DFT results

We ran SCAN+rVV10 on the (100) face of Rb$_2$KTcO$_4$ (space group I-4, tetragonal) (12.7 Å thick layer) and found that its theoretical bandgap energy is 0.59 eV. When a hydrogen substitutional on nitrogen (site 2 of 3) in Hf$_4$N$_3$ (space group R3m, rhombohedral) (with 16.7% hydrogen) is calculated with r2SCAN (remark: doubtful: the average over energy may be far from the value at the Fermi level itself, and can even change the other way), the average DOS within approximately ±0.4 eV of the Fermi level is 0.435 states/eV per atom. We ran r2SCAN on the (100) surface of CaLa2ThN4 (space group I4/mmm) (5.1 Å film) and found that its theoretical minimum direct energy gap is 1.286 eV. When GaAl$_7$Sb$_4$As$_4$ (space group Pmm2, orthorhombic) is calculated with TASK, the theoretical bandgap energy is 1.63 eV. We ran PBEsol on the (001) surface of VOF (space group P41212) (6.1 Å film) and found that its valence band maximum below the vacuum level is 3.73 eV. We ran r2SCAN on the (110) face of NiCuAl (space group I4mm, tetragonal) (8.2 Å thick layer) and found that its mean nearest-neighbor separation is 2.414 angstrom, its film thickness (nucleus to nucleus) is 6.344 angstrom and its shortest interatomic distance is 2.346 angstrom. We ran r2SCAN on the (10-10) surface of YNi2CuGa4 (space group R-3m) (4.7 Å film) and found that its mean nearest-neighbor separation is 2.462 angstrom, its film thickness (nucleus to nucleus) is 4.151 angstrom and its shortest interatomic distance is 2.338 angstrom. We ran PBEsol on a neutral vacancy on the selenium sublattice (site 3 of 9) in Hf$_4$ZrSSe$_9$ (space group P3m1, trigonal) (vs. pure elements, 45 atoms/cell) (remark: doubtful: it includes the strain energy of another functional's geometry) and found that its E$_f$ is 3.51 eV. When a rhenium substitutional on magnesium in magnesium metasilicate post-perovskite (with 16.7% rhenium) is calculated with r2SCAN, the net μ$_{spin}$ per cell is 1 μ_B and the largest on-site spin moment is 0.606 μ_B. When CsSiP2O7F (space group P21) is calculated with HSE06, the theoretical maximum gap around the Fermi energy is 7.178 eV and the theoretical ε(lowest unoccupied) − ε(highest occupied) is 7.178 eV. We ran r2SCAN on a neutral vacancy on the niobium sublattice (site 4 of 5) in TiNb$_{14}$Al (space group P4/mmm, tetragonal) (32-site supercell) and found that its average outward displacement of the defect's nearest neighbors is -0.199 angstrom and its maximum atomic displacement in the host lattice is 0.228 angstrom. When a sheet of CoTeBr (space group Pmmn, orthorhombic) (2 ML) is calculated with LDA, the magnetic moment per atom is 0.00 μ_B/atom. We ran r2SCAN on a neutral sulfur-on-arsenic antisite in NpAsS (space group P4/nmm, tetragonal) (24-site supercell) (remark: doubtful) and found that its net μ$_{spin}$ per cell is 28.92 μ_B. We ran r2SCAN on an indium substitutional on tin in Cu$_2$ZnSnSSe$_3$ (space group P1, triclinic) (substituted fraction x = 1/4) and found that its theoretical maximum gap around the Fermi energy is 0.323 eV and its theoretical ε(lowest unoccupied) − ε(highest occupied) is 0.000 eV. Experiment gives Cu2ZnSn(S0.25Se0.75)4 (alloy, kesterite, I-4) an optical gap of 1.1 eV (film, solar cell absorber, S/(S+Se) ratio by EDS, external quantum efficiency). When the (100) face of Ag$_2$Zn$_3$Ga$_2$ (space group C2/m, monoclinic) (13.0 Å thick layer) is calculated with r2SCAN, the mean nearest-neighbor separation is 2.674 angstrom, the film thickness (nucleus to nucleus) is 11.69 angstrom and the shortest interatomic distance is 2.556 angstrom. When a nitrogen substitutional on oxygen (site 4 of 6) in Al$_4$GeSiO$_{10}$ (space group Amm2, orthorhombic) (substituted fraction x = 1/30) is calculated with PBEsol, the theoretical ε(lowest unoccupied) − ε(highest occupied) is 0.970 eV. When a bromine substitutional on oxygen in rhombohedral lanthanum gallium oxide (space group R-3c, rhombohedral) (substituted fraction x = 1/18) is calculated with r2SCAN (remark: doubtful: it relaxed to a cell whose proportions differ from the given one's by over 8%), the theoretical maximum gap around the Fermi energy is 3.520 eV and the theoretical ε(lowest unoccupied) − ε(highest occupied) is 0.000 eV. As measured, undoped LaGaO3 (Pnma) has a band gap of 4.4 eV. We ran PBEsol on IrPtGe$_2$ (space group P2$_1$/m, monoclinic) and found that its theoretical bandgap energy is 0.00 eV. When V$_2$MnSi$_6$ (space group C222, orthorhombic) is calculated with BEEF-vdW (remark: doubtful: it includes the strain energy of another functional's geometry), the formation energy per atom is -0.42 eV per atom. We ran r²SCAN+rVV10 on a copper substitutional on platinum (next to 8 Pt and 4 V) in TiVPt$_6$ (space group P4/mmm, tetragonal) (substituted fraction x = 1/24) and found that its average DOS within approximately ±0.4 eV of the Fermi level is 0.614 states/eV per atom, its DOS spin polarization near E$_F$ is 49.75 %, its net μ$_{spin}$ per cell is 6.527 μ_B and its largest on-site spin moment is 1.811 μ_B. When Ti4Ta4C7N (space group C2/m) (close pair) is calculated with PBEsol, the average DOS within approximately ±0.4 eV of the Fermi level is 0.297 states/eV per atom. We ran r2SCAN on Au (space group Im-3m) and found that its a is 3.279 angstrom, its volumetric mass density is 18.55 g cm⁻³, its mean nearest-neighbor separation is 2.840 angstrom and its average distance from Au to its 8 nearest neighbors is 2.840 angstrom. As measured, Au (Fm-3m) has a density of 19280 kg/m³ (bulk). We ran HSE06 on a neutral vacancy on the tellurium sublattice (site 2 of 6) in Cd$_3$HgZn$_2$Te$_6$ (space group P1, triclinic) (vs. pure elements, 36 atoms/cell) and found that its E$_f$ is 2.11 eV. We ran HSE06 on a neutral Ba vacancy (8-fold site) in Ba2Bi (space group I4/mmm) (30-atom cell) and found that its average DOS within approximately ±0.4 eV of the Fermi level is 0.355 states/eV per atom. We ran r2SCAN on NbRuRhAl (space group P4mm, tetragonal) and found that its average volume per atom is 14.5 Å3/atom. When the (001) face of MgMnF$_4$ (space group C2/c, monoclinic) (3.6 Å thick layer) is calculated with r2SCAN, the theoretical bandgap energy is 3.81 eV. We ran r2SCAN on a neutral calcium-on-zinc antisite in Ca$_3$Cu$_2$Zn$_2$P$_4$ (space group P-3m1, trigonal) (vs. pure elements, 44 atoms/cell) and found that its E$_f$ is -0.12 eV. We ran r2SCAN on the (010) face of Sc$_2$NiAs (space group Amm2, orthorhombic) (9.1 Å thick layer) and found that its work function Φ is 3.90 eV. We ran SOGGA on TiAlCu$_6$ (space group Pmm2, orthorhombic) (remark: doubtful: it includes the strain energy of another functional's geometry) and found that its formation energy referenced to the Pmmn phases of TiCu$_3$ and AlCu$_3$ is 27.58 meV atom⁻¹. We ran MACE-MPA-0 (machine-learned potential) on Ni substituting for Si in Ir2Si (space group Pnma) (1 in 8) and found that its energy of substitution is 2.10 eV. When HfRhP (space group P31m) is calculated with HSE03, the average DOS within approximately ±0.4 eV of the Fermi level is 0.356 states/eV per atom. We ran PBEsol on the (001) face of MoInO$_4$ (space group P2$_1$/c, monoclinic) (3.6 Å thick layer) (remark: doubtful: differences from other cells or methods may come from unequal k-meshes, smearings or other settings) and found that its largest on-site spin moment is 0.461 μ_B.